When trigonal ZrSiC2 [P3m1, No. 156] is calculated with DFT-PBEsol, the computed smallest direct gap is 1.155 eV.
We ran DFT-PBE on monoclinic ordered Ga1.5Al0.5O3 [Cm, No. 8] (uniaxial strain ε = -3.6% along [010]) and found that its computed smallest direct gap is 2.736 eV. When Ga1.5Al0.5O3 (alloy, monoclinic beta, C2/m) is measured, the band gap is 5.15 eV (film, XPS energy loss onset).